First-principles data

Crystal, Space group, System, Theory, Remark, Result, expt.
ScHfCu2As3, "R3m, No. 160", -, r2SCAN, -, modulus of rigidity 51 GPa; Young modulus 133 GPa, -
Sc2SnO2, I4/mmm, -, r²SCAN+rVV10, -, net magnetization 0.00 Bohr magnetons per atom, -
Tc3Ge2As, "Pnma, No. 62", -, r²SCAN+rVV10, -, modulus of rigidity 93 GPa; Young modulus 244 GPa, -
Sc2CSe, "P63/mmc, No. 194", (10-12) surface plane, r2SCAN, "on (10−12), N next to Sc, H to C", "adsorption energy ΔE_ads of NH3 dissociated into neighboring fragments, calculated with r2SCAN -2.68 eV", -
YAl3S6, P4/ncc, -, r2SCAN, -, atomic volume 22.8 Å³/atom, -
CsNi3B3, "Cmcm, No. 63", -, r2SCAN, -, formation energy per atom -0.15 eV atom⁻¹, -
Mg5Bi2Te2, P-4m2, -, HSE06, -, computed bandgap 1.55 eV, -
Zn2RuCl6, "C2/m, No. 12", -, G0W0 with spin-orbit coupling, -, computed bandgap 3.77 eV, -
Sr2AlSi2O6N, "P-421m, No. 113", -, r²SCAN+rVV10, -, atomic volume 13.2 Å³/atom, -
Pd2WTe6, "P-31m, No. 162", -, rev-vdW-DF2, -, formation energy per atom -0.08 eV atom⁻¹, -
Sc3Rh4Hg2H, "I4/mmm, No. 139", -, PBEsol, -, atomic volume 15.5 Å³/atom, -
Sr2HfZrO6, P21/c, interstitial Cu, "r²SCAN, against HSE06's band edges", -, donor transition level below the conduction band minimum 0.72 eV; acceptor ionization energy ΔE_A from the valence band edge 4.83 eV; ionisation energy of the defect's deepest level with respect to the closer band edge 2.19 eV, -
Tl3BaV5O15, P-1, -, r²SCAN+rVV10, -, bulk modulus B_0 33 GPa, -
Li2WO4, "Fd-3m, No. 227", -, PBE0, -, atomic volume 10.8 Å³/atom, Li2WO4 (C2/c): volume = 10.36 Å³/atom (diffraction)
Y16ZnSi11, "P-4, No. 81", -, r2SCAN, -, net magnetization 0.00 Bohr magnetons per atom, -
ScNiSi, Pnma, -, r2SCAN, -, crystal density 4.95 g cm⁻³; ΔE vs. competing phases -45 meV atom⁻¹; cohesive energy per atom 5.36 eV atom⁻¹; DOS at E_F 0.43 per eV per atom, -
Ni8OSe15, "Cm, No. 8", -, r2SCAN, -, modulus of rigidity 47 GPa; Young modulus 117 GPa, -
RhPtBi2, P-3m1, "(10-11) surface, slab: large", RPBE, -, RPBE adsorption energy of H -0.07 eV; RPBE adsorption energy of S -0.23 eV; difference in energy of adsorption (H minus S) at the GGA-RPBE level 0.16 eV, -
Ag4CdAl3, "P3m1, No. 156", (0001) surface plane, r2SCAN, -, surface energy γ 0.63 J m-2, -
GdAg24InAl6F48, P-1, -, r2SCAN, -, atomic volume 13.5 Å³/atom, -
Mo3IrZn, "Cmmm, No. 65", -, r2SCAN, -, bulk modulus B_0 240 GPa, -
Sc2InO, Cmcm, -, r²SCAN+rVV10, -, modulus of rigidity 48 GPa; Young modulus 126 GPa, -
orthorhombic LaFeO3, "Pnma, No. 62", -, r²SCAN+U+rVV10, -, crystal density 6.66 g cm⁻³, "density = 6.705 g/cm³ (orthorhombic perovskite, Pbnm, powder, XRD Rietveld refinement)"
ZnBeSe2, "Pmn21, No. 31", -, HSEsol, -, computed bandgap 3.10 eV, -
YB3O6, "P21/c, No. 14", -, r²SCAN+rVV10, -, crystal density 3.80 g cm⁻³; ΔE vs. competing phases 5 meV atom⁻¹; cohesive energy per atom 7.05 eV atom⁻¹, -
Cu2GaAlO4, "C2/c, No. 15", -, HSE06, -, atomic volume 10.5 Å³/atom, -
CuC2NH2Br, "P-1, No. 2", -, r²SCAN+D4, -, net magnetization 0.00 Bohr magnetons per atom, -
Ta3WNi2, "Fmm2, No. 42", -, r2SCAN, -, crystal density 15.51 g cm⁻³; ΔE vs. competing phases 63 meV atom⁻¹; cohesive energy per atom 7.03 eV atom⁻¹; DOS at E_F 0.73 per eV per atom, -
MgCd2BeTe4, I-4, (001) surface, PBEsol, -, surface energy γ 0.43 J m-2, -
skinnerite (Cu3SbS3), -, -, r2SCAN, -, crystal density 5.09 g cm⁻³; ΔE vs. competing phases 44 meV atom⁻¹; cohesive energy per atom 3.56 eV atom⁻¹, "density = 5.1 g/cm³ (skinnerite, calculated from X-ray cell)"
Nb3C2As, "P63/mmc, No. 194", -, r2SCAN, -, crystal density 7.87 g cm⁻³; ΔE vs. competing phases 62 meV atom⁻¹; cohesive energy per atom 6.89 eV atom⁻¹; DOS at E_F 0.63 per eV per atom, -
VIr4Be3, "Pmmn, No. 59", (010) surface plane, r2SCAN, -, WF 5.15 eV, -